Calculated properties

Al substituting for Sn (site 2 of 2) in Ag3Zn3Sn2 (Pmm2) (1 in 8) was studied in r2SCAN (remark: doubtful), where its energy of substitution equals -0.3 eV.
the zinc blende TaC(110) surface (5.0 Å thick film) was studied in PBEsol, where its calculated band gap equals 0.0 eV.
Within PET-MAD-S 1.6 (machine-learned potential), the Zr2Ti2NbN5(100) surface (C2/m, monoclinic) (9.1 Å thick film) is found to have a surface energy of 2.8 J/m2.
ordered In0.75Ga0.25N (P-43m, cubic) was studied in SevenNet-l3i5+D3(BJ) (machine-learned potential), where its modulus of rigidity (Hill average) equals 55.76 GPa, its VRH Young's modulus equals 147.9 GPa, its mixing enthalpy with respect to F-43m InN and F-43m GaN equals 22.09 meV/atom, its Voigt-Reuss-Hill Poisson ratio ν_VRH equals 0.326, its Vickers hardness (empirical model) equals 8.419 GPa and its polycrystalline P-wave velocity equals 5.693 km s⁻¹.
Within PET-MAD-S 1.6 (machine-learned potential), a neutral Cu-site vacancy (V_Cu) in Cu2NF (P-4m2, tetragonal) (32-atom cell, μ_i = μ_i(pure element)) is found to have an E_f of 1.1 eV.
A neutral O interstitial in hexagonal ReB2 (P63/mmc) (24-atom cell) was studied in LDA, where its electronic density of states near the Fermi level (within about 0.4 eV) equals 0.195 states/eV per atom.
The (11-20) surface of wurtzite GaAs (P63mc) (4.0 Å film) was studied in PET-MAD-S 1.6 (machine-learned potential), where its surface energy equals 0.5 J/m2. When GaAs (zinc-blende, F-43m) is measured, the surface energy is 0.86 J/m² ((110) face).
Within LDA, Zr substituting for La (Zr_La) in D03 Mg3La (1-in-8 replacement) (remark: doubtful) is found to have an electronic density of states near the Fermi level (within about 0.4 eV) of 0.465 states/eV per atom.
Within PBE, Cl substituting for Se (Cl_Se) (site 2 of 3) in Hf2ZrSe6 (P-3m1, trigonal) (1-in-24 replacement) (remark: doubtful: it includes the strain energy of another functional's geometry) is found to have an energy of substitution of -0.6 eV.
Within PBE, SnSiGeO6 (P1, triclinic) is found to have a conduction-band effective mass of 0.50 m_0.
The (100) surface of In2Te5 (I4/m) (8.0 Å film) was studied in PBEsol, where its EA equals 4.1 eV.
the rock salt NiO(110) surface (8.6 Å thick film) was studied in LDA (remark: doubtful), where its electronic density of states near the Fermi level (within about 0.2 eV) equals 0.775 states/eV per atom.
A sheet of W2S3Se (Cm) (1 layer) was studied in HSE06@PBE, where its VBM depth below vacuum equals 5.7 eV.
A 2D sheet of Mo3Se5Te (Cm, monoclinic) (1L nanosheet) was studied in PET-OMAD-S+D3(BJ) (machine-learned potential), where its ΔE_f equals -0.4 eV per atom.
the NbP(110) surface (I41md, tetragonal) (4.7 Å thick film) was studied in r2SCAN, where its workfunction equals 4.6 eV.
Within r²SCAN+rVV10, a neutral B interstitial in WGe2 (I4/mmm) (27-atom cell) is found to have an electronic density of states near the Fermi level (within about 0.4 eV) of 0.246 states/eV per atom.
A sheet of Bi2S3 was studied in PET-MAD-S 1.6 (machine-learned potential), where its frequency of the highest optical mode at Γ in the computed cell equals 304.2 cm-1.
Within PW91, RuMoIr2Si8 (P2/m, monoclinic) is found to have an electronic density of states near the Fermi level (within about 0.4 eV) of 0.376 states/eV per atom.
ordered PtGe0.5Si0.5 (P21/m, monoclinic) was studied in PBEsol, where its ΔE_f equals -0.6 eV per atom.
Within r²SCAN+rVV10, a sheet of SnGeSe4 (P2/m) (1 layer) (remark: doubtful: it includes the strain energy of another functional's geometry) is found to have a ΔE_f of -0.2 eV per atom.
Within HSE06@PBE, a neutral native Te interstitial (Te_i) in ordered Mg0.75Cd0.25Te (P-43m, cubic) (supercell of 32 atoms) is found to have a calculated maximum gap around the Fermi energy of 2.225 eV and a calculated energy gap between occupied and unoccupied states of 2.225 eV. When Mg0.75Cd0.25Te (alloy, F-43m) is measured, the band gap is 2.8 eV (film).
Within PBEsol, a neutral Al vacancy in PdAl2 (Fm-3m) (48-atom cell, Al-rich) (remark: doubtful) is found to have an E_f of 2.3 eV.
A neutral Li-site vacancy (V_Li) (site 1 of 2) in ordered LiTa0.5Nb0.5O3 (R3, rhombohedral) (supercell of 40 atoms) was studied in r2SCAN, where its total magnetization of the cell equals 1 Bohr magnetons and its largest local spin magnetic moment μ_spin equals 0.144 Bohr magnetons.
ordered Mg0.5Zn0.5O (R-3m, rhombohedral) was studied in PBE, where its a equals 3.039 angstrom and its c-axis length equals 14.80 angstrom.
Within HSE06@PBE, the InGaO3(0001) surface (R-3, rhombohedral) (18.8 Å thick film) is found to have a calculated smallest direct gap of 3.311 eV. In experiments on bulk InGaO3 (β-Ga2O3 type, C2/m), the band gap is 3.3 eV (approximate).
A neutral H interstitial in AuCu (P-6m2) (36-atom cell) was studied in PBE, where its electronic density of states near the Fermi level (within about 0.4 eV) equals 0.298 states/eV per atom.
A 2D sheet of GeSb2Se4 (R3m, rhombohedral) (1L nanosheet) was studied in LDA (remark: doubtful: the gap is so narrow that the bands may be crossed or inverted), where its calculated smallest direct gap equals 0.370 eV.
The (010) surface of CrNiTe2 (Imm2) (11.4 Å film) was studied in PBEsol, where its magnetic moment equals 0.8 μB per atom.
Within PBE, the ordered NiGe0.5Si0.5(010) surface (P21/m, monoclinic) (3.4 Å thick film) is found to have a workfunction of 4.5 eV.
the B1 ScN(001) surface (4.5 Å thick film) was studied in PET-MAD-S 1.6+D3(BJ) (machine-learned potential), where its surface energy equals 1.7 J/m2.
the tetragonal rutile VO2(100) surface (6.8 Å thick film) was studied in PBE, where its electronic density of states near the Fermi level (within about 0.2 eV) equals 0.847 states/eV per atom.
Within PBE0@PBE, the (111) surface of C (Fd-3m) (10.3 Å film, hydrogen-capped) is found to have an EA of 0.4 eV.